Calculated properties

Si2N2O [Cmc21], ε_biax = +3% in the (001) plane by DFT-r2SCAN -> mean atomic volume 12.5 Å³ per atom; vs experiment: unstrained Si2N2O (Cmc21): volume = 11.82 Å³/atom (diffraction)
AlGa3P2Sb2 [Cmm2] by B3LYP -> calculated direct gap E_g,dir 1.184 eV, Voigt–Reuss–Hill shear modulus 41.88 GPa, aggregate Young's modulus Y (VRH) 101.7 GPa, ν_VRH 0.214, calculated Vickers hardness (empirical relation) 6.324 GPa, polycrystalline longitudinal sound velocity 5.105 km s⁻¹
Al2B5N6P [R3m], ε_biax = +1.5% in the (0001) plane by GFN1-xTB (tight binding) -> density of electronic states g(E) within roughly 0.4 eV on either side of the Fermi level 0.049 states/eV per atom, E_strain 4.434 meV atom⁻¹, mean in-plane stress σ_∥ (positive = tensile) 5.486 GPa
Nb2W5 [R-3m] by PET-OMAD-S (machine-learned potential) (remark: without LO-TO splitting) -> highest phonon wavenumber at q = 0 (without LO–TO splitting) 229 1/cm
cubic perovskite NbBaO3 [Pm-3m] by DFT-r2SCAN -> mean atomic volume 13.8 Å³ per atom; vs experiment: volume = 13.18 Å³/atom (diffraction)
PtSnS2Se2 [P-3m1], ε_biax = +1% in the (0001) plane by r2SCAN+D3(BJ) -> strain component in the direction normal to (0001) -1.506 %
3C-SiC by MACE-MPA-0 (machine-learned potential) (remark: without LO-TO splitting) -> highest phonon wavenumber at q = 0 (without LO–TO splitting) 745 1/cm; vs experiment: highest zone-centre phonon = 797.5 cm⁻¹ (3C (zinc blende), 292 K, FTIR reflectance)
Zr4Ta4Si3Ge [Amm2] by DFT-r2SCAN -> mean atomic volume 18.3 Å³ per atom
Zn3Cd2SSe4 [R3m] by DFT (LDA) -> directionally averaged hole effective mass (harmonic mean) 0.208 m_0
BiGaO3 [Pcca], +1.5% biaxial strain in the (010) plane by DFT-r2SCAN -> calculated VBM–CBM gap 2.37 eV
δ′-Ti2N, ε_biax = -1% in the (001) plane by DFT-HSE06 (remark: without LO-TO splitting) -> highest phonon wavenumber at q = 0 (without LO–TO splitting) 671 1/cm
RuCuAl2 [Fm-3m] by DFT (LDA) -> mean atomic volume 12.8 Å³ per atom